Calculated properties

formula	symmetry	system	functional	remark	result	experiment
monoclinic NbCrP8	C2, no. 5	-	PBEsol	-	near-Fermi-level density of states (DOS, window half-width ≈ 0.2 eV) 0.274 states/eV per atom	-
tetragonal BaCa4Si3	P4/mmm, no. 123	-	LDA	-	calculated band-gap energy 0.00 eV	-
monoclinic SnSi3CGe3	Cm, no. 8	-	PET-OMAD-S (machine-learned potential)	without LO-TO splitting	maximum zone-center phonon frequency (no LO-TO splitting) 710 cm⁻¹	-
cubic Sn3N4	I-43d, no. 220	-	PBEsol	doubtful: the gap is so narrow that the bands may be inverted	orientationally averaged effective hole mass (harmonic average) 0.867 m_e	-
rutile (TiO2)	-	+1.5% [110] uniaxial strain	HSE06	-	calculated band-gap energy 3.32 eV	unstrained TiO2 (rutile, P42/mnm): band gap = 3.0 eV (bulk)
hexagonal SrGa2	P6/mmm, no. 191	-	PBEsol	-	mean atomic volume 25.0 A^3/atom	-
orthorhombic KLaHf2O6	Amm2, no. 38	at 4 GPa	PBEsol	doubtful	orientationally averaged effective hole mass (harmonic average) 1.293 m_e	-
GaS	R-3m	-1.2% biaxial strain in the (0001) plane	r2SCAN+rVV10	without LO-TO splitting	maximum zone-center phonon frequency (no LO-TO splitting) 374 cm⁻¹	GaS (3R rhombohedral R-3m): highest zone-centre phonon = 362 cm⁻¹ (film, Raman)
orthorhombic FeSbAs	Pmn21, no. 31	-	LAK	-	calculated lowest direct bandgap 0.676 eV	-
inverse spinel Mg2SnO4	Imma	-	HSE06@PBE	-	calculated band-gap energy 4.42 eV	-
orthorhombic TiWO5	Amm2, no. 38	+2.4% biaxial strain parallel to (001)	PBEsol	-	a-axis length 3.851 Å; length of lattice vector b 3.892 Å; c lattice constant 12.49 Å; mass per unit volume 5.529 g/cm^3; average nearest-neighbor distance 1.906 Å; minimum first-shell distance around W 1.816 Å	-
monoclinic TiSi2O6	C2, no. 5	in the Si2GeO6 lattice	WC	-	calculated lowest direct bandgap 4.374 eV	-
monoclinic InAg7O4	C2/m, no. 12	-	RPBE+D3	-	calculated band-gap energy 0.00 eV	-
monoclinic Cr2AlBi	P21, no. 4	+2% biaxial strain parallel to (001)	LDA	-	longest Bi–X distance (X = first-shell neighbor) 3.260 Å; strain component in the direction normal to (001) -2.134 %	-
monoclinic AgHgAsS3	Cc, no. 9	-3% biaxial strain parallel to (001)	r²SCAN	-	calculated band-gap energy 1.53 eV	unstrained AgHgAsS3 (Cc): band gap = 1.9 eV (powder)
Fe2Co3MnNi2	Pmmm	-	r²SCAN	doubtful: it includes the strain energy of another functional's geometry	ΔEf -0.06 eV/atom	-
trigonal ScBAl2N4	P3m1, no. 156	-	LDA	-	mass per unit volume 3.422 g/cm^3; average nearest-neighbor distance 1.779 Å; a-axis length 3.058 Å; c lattice constant 19.86 Å; average of the 4 shortest interatomic distances from the B site 1.744 Å	-
monoclinic InGa3As4	Cm, no. 8	-	MACE-MPA-0 (machine-learned potential)	-	VRH shear modulus G 26.76 GPa; E_VRH 69.18 GPa; VRH Poisson's ratio 0.292; Vickers hardness (empirical model) 4.041 GPa; longitudinal sound velocity vl (polycrystalline) 4.222 km/s; aggregate shear-wave velocity VS 2.287 km/s	-
orthorhombic MgHgZnTe3	Imm2, no. 44	+2% [010] uniaxial strain	PBEsol	-	a-axis length 4.463 Å; length of lattice vector b 4.571 Å; c lattice constant 18.81 Å; mass per unit volume 5.825 g/cm^3; average nearest-neighbor distance 2.723 Å; minimum first-shell distance around Zn 2.651 Å	-
rhombohedral SrCdO2	R-3m, no. 166	-	SevenNet-l3i5 (machine-learned potential)	-	elastic modulus C44 34.47 GPa; VRH Poisson's ratio 0.345; longitudinal sound velocity vl (polycrystalline) 4.679 km/s; aggregate shear-wave velocity VS 2.278 km/s; θD from the mean sound velocity 305.6 K	-
hexagonal CsRbMg2I6	P-6m2, no. 187	-	PBE	-	mean atomic volume 42.9 A^3/atom	-
monoclinic ZrTiO4	Cm, no. 8	-1.2% biaxial strain parallel to (010)	PBEsol	-	calculated lowest direct bandgap 3.037 eV	unstrained ZrTiO4 (alloy, Pbcn): band gap = 3.65 eV (diffuse reflectance at room temperature)
monoclinic ZnAl6SiN8	Pm, no. 6	-0.75% biaxial strain parallel to (010)	PBE	-	strain energy 1.420 meV per atom; mean in-plane stress σ∥ (positive = tensile) -2.884 GPa	-
InGaAlP3	Imm2	+2% biaxial strain in the (001) plane	GFN1-xTB (tight binding)	-	mean atomic volume 23.5 A^3/atom	-
monoclinic SSi3O8	C2, no. 5	-	PBE	-	mean atomic volume 14.2 A^3/atom	-
monoclinic Mn3FeP4	Pm, no. 6	+1.5% (010) biaxial strain, out-of-plane dimension fixed	PBE	doubtful	strain energy 7.881 meV per atom	-
rhombohedral Al3CoN	R3m, no. 160	-	PET-OMat-S (machine-learned potential)	-	lowest zone-centre optic mode frequency (negative when imaginary) 81.51 cm⁻¹	-
monoclinic GeSn2N4	P21/m, no. 11	+3% [001] uniaxial strain	r²SCAN	-	longest N–X distance (X = first-shell neighbor) 2.072 Å; average transverse strain -1.031 %	-
CdGeS3	R3m	-	PET-OMat-S (machine-learned potential)	doubtful: it includes the strain energy of another functional's geometry	ΔEf -0.13 eV/atom	-
Pb2ZrTiO6	R3m	-1% biaxial strain in the (0001) plane	HSE03	-	calculated band-gap energy 3.80 eV	-
orthorhombic PdNi2	Immm, no. 71	+1.5% [001] uniaxial strain	PBE	-	magnetization M 0.60 Bohr magnetons per atom	-
CuAu-ordered AgInSe2	-	-	B3PW91	-	calculated band-gap energy 0.73 eV	AgInSe2 (I-42d): band gap = 1.2 eV (polycrystal, 295 K, optical transmittance)